{"compound": "Bi", "space_group": "Pnma", "method": "r²SCAN+rVV10", "states at the Fermi level per eV per atom of its element (Bi 6s)": 0.026, "states at the Fermi level per eV per atom of its element (Bi 6p)": 0.24}
{"compound": "Ti3Si4", "space_group": "Cmcm", "method": "r2SCAN", "shear modulus [GPa]": 84.9, "Young's modulus [GPa]": 212, "Poisson ratio": 0.25, "density [g/cm³]": 4.15, "hydrostatic bulk modulus [GPa]": 142, "universal anisotropy index": 0.49}
{"compound": "RbNbOBr₂Cl₂", "space_group": "No. 5", "method": "r²SCAN+rVV10", "quadrupole coupling size (Cl) [MHz]": 16.3, "highest NQR line (Cl) [MHz]": 8.49}
{"compound": "Hf₄AlAsN₂", "space_group": "No. 187", "method": "r2SCAN", "electrons per atom (filled shells, Hf 5d)": 2.8, "band centre from the Fermi level (filled shells, Hf 5d) [eV]": -3.35, "electrons per atom (filled shells, Al 3p)": 2.2, "band centre from the Fermi level (filled shells, Al 3p) [eV]": -2.79, "electrons per atom (filled shells, As 4s)": 1.4, "band centre from the Fermi level (filled shells, As 4s) [eV]": -11.97}
{"compound": "KPaS2", "space_group": "R-3m", "method": "r²SCAN+rVV10", "unscreened plasma energy of free electrons [eV]": 1.25, "lowest plasmon [eV]": 12.66, "sunlight absorbed by an opaque piece [%]": 75, "daylight through a 10 nm film [%]": 75, "mean interband ε2 from 800 to 2500 nm": 8.4}
{"compound": "LaSc2Au3", "space_group": "P4/mmm", "method": "r2SCAN", "absorption of a small sphere in water (400 to 700 nm) [μm²/μm³]": 26, "absorption of a small sphere in water (700 to 1350 nm) [μm²/μm³]": 6.8}
{"compound": "AgGa₄Al", "space_group": "No. 15", "method": "r2SCAN", "formation energy [eV per atom]": 0.11}
{"compound": "FeCo₃B₄", "space_group": "No. 6", "method": "r2SCAN", "plasma frequency [eV]": 1.85, "rms Fermi velocity [×10⁵ m/s]": 1.95, "resistivity times mean free path [×10⁻¹⁶ Ω m²]": 31.5, "lowest plasma frequency [eV]": 1.62, "highest plasma frequency [eV]": 2.13, "resistivity times mean free path along best axis [×10⁻¹⁶ Ω m²]": 25.5}
{"compound": "Hf₂Ti₂C₃", "space_group": "No. 12", "method": "r2SCAN", "absorption of a small sphere in water (400 to 700 nm) [μm²/μm³]": 14, "absorption of a small sphere in water (700 to 1350 nm) [μm²/μm³]": 6.6}
{"compound": "V2Rh3Si", "space_group": "Cmmm", "method": "r2SCAN", "volume [Å³ per atom]": 13.3}
{"compound": "InGa₃Bi", "space_group": "No. 12", "method": "r2SCAN", "plasma frequency [eV]": 5.51, "rms Fermi velocity [×10⁵ m/s]": 8.79, "resistivity times mean free path [×10⁻¹⁶ Ω m²]": 15.3, "lowest plasma frequency [eV]": 4.31, "highest plasma frequency [eV]": 6.56, "resistivity times mean free path along best axis [×10⁻¹⁶ Ω m²]": 11.3}
{"compound": "Y6Ge2SiSe3", "space_group": "C2/m", "method": "r²SCAN+rVV10", "states at the Fermi level [per eV per atom]": 0.14}
{"compound": "MoNi₃Pt", "space_group": "No. 2", "method": "r2SCAN", "resistivity times mean free path along worst axis [×10⁻¹⁶ Ω m²]": 14.3, "spin polarisation of current [%]": 16}
{"compound": "SrWON₂", "space_group": "No. 1", "method": "r²SCAN shifted to the HSE06 gap", "refractive index at 589 nm (at 25° from b)": 2.97, "refractive index at 589 nm (at 53° from c)": 3.03, "refractive index at 589 nm (at 48° from a)": 3.37}
{"compound": "Na₂MnTiSe₄", "space_group": "No. 10", "method": "r2SCAN", "net magnetic moment [μB per atom]": 0.62}
{"compound": "Cs₂Cu₃PdF₁₂", "space_group": "No. 166", "method": "r²SCAN+U", "largest spin moment within a sphere [μB]": 0.80}
{"compound": "K₂PbPuS₄", "space_group": "No. 10", "method": "r²SCAN+rVV10", "mean Bader charge (K) [e]": 0.81, "mean Bader charge (Pb) [e]": 1.06, "mean Bader charge (Pu) [e]": 1.96, "mean Bader charge (S) [e]": -1.16}
{"compound": "K₃Bi₂V₃O₁₂", "space_group": "No. 15", "method": "r2SCAN", "volume [Å³ per atom]": 15.8, "expt.": "volume 15.81 Å³/atom (diffraction)"}
{"compound": "Cs2K3TlF6", "space_group": "C2/m", "method": "r²SCAN + SOC", "valence spin splitting [meV]": 0.00, "valence spin splitting coefficient α [eV Å]": 0.00, "conduction spin splitting [meV]": 0.00, "conduction spin splitting coefficient α [eV Å]": 0.00}
{"compound": "CoNiZn₆", "space_group": "No. 139", "method": "r2SCAN", "states at the Fermi level [per eV per atom]": 0.29}
{"compound": "Ni3Cu2Ge2", "space_group": "R-3m", "method": "r2SCAN", "volume [Å³ per atom]": 12.1}
{"compound": "La₂(HPO₃)₃", "space_group": "No. 62", "method": "r2SCAN", "formation energy [eV per atom]": -2.48}
{"compound": "Ba₂Au₃Al₄Si", "space_group": "No. 115", "method": "r2SCAN", "resistivity times mean free path along worst axis [×10⁻¹⁶ Ω m²]": 49.1}
{"compound": "YBiCu₂O₂S₂", "space_group": "No. 99", "method": "r2SCAN", "energy above hull [meV/atom]": 25, "cohesive energy [eV/atom]": 4.73, "density [g/cm³]": 6.95, "formation energy with spin-orbit coupling [eV/atom]": -1.452}
{"compound": "V₄AlC₂S", "space_group": "No. 187", "method": "r2SCAN", "interband ε2 (3 eV)": 14, "interband ε2 (5 eV)": 14}
{"compound": "Sc₄RhCu₂Al", "space_group": "No. 166", "method": "r2SCAN", "field gradient Vzz (Al) [×10²¹ V/m²]": -0.83, "field gradient's asymmetry (Al)": 0.00, "quadrupole coupling size (Al) [MHz]": 2.96, "highest NQR line (Al) [MHz]": 0.887}
{"compound": "La12GeSi5", "space_group": "Immm", "method": "r2SCAN", "formation energy [eV per atom]": -0.58}
{"compound": "Pd₃AgS", "space_group": "No. 28", "method": "r2SCAN", "electrons per atom (filled shells, Pd 4d)": 9.3, "band centre from the Fermi level (filled shells, Pd 4d) [eV]": -2.74, "electrons per atom (filled shells, Ag 4d)": 9.9, "band centre from the Fermi level (filled shells, Ag 4d) [eV]": -3.92, "electrons per atom (filled shells, S 3p)": 4.4, "band centre from the Fermi level (filled shells, S 3p) [eV]": -5.79}
{"compound": "Li₂Mg₂NiIrSn₂", "space_group": "No. 115", "method": "r2SCAN", "states at Fermi level with spin-orbit coupling [per eV per atom]": 0.37}
{"compound": "Ag2In4Sn", "space_group": "Cm", "method": "r2SCAN", "volume [Å³ per atom]": 25.1}
{"compound": "La₃RuAg₂", "space_group": "No. 71", "method": "r2SCAN", "electrons per atom (filled shells, La 5d)": 2.1, "band centre from the Fermi level (filled shells, La 5d) [eV]": -1.75, "electrons per atom (filled shells, La 4f)": 0.2, "band centre from the Fermi level (filled shells, La 4f) [eV]": -1.59, "electrons per atom (filled shells, Ru 4d)": 7.4, "band centre from the Fermi level (filled shells, Ru 4d) [eV]": -1.90}
{"compound": "BaMg₂P₂", "space_group": "No. 164", "method": "r²SCAN + SOC", "valence split off energy [eV]": 0.079, "valence spin splitting [meV]": 0.00, "valence spin splitting coefficient α [eV Å]": 0.00, "conduction spin splitting [meV]": 0.00, "conduction spin splitting coefficient α [eV Å]": 0.00}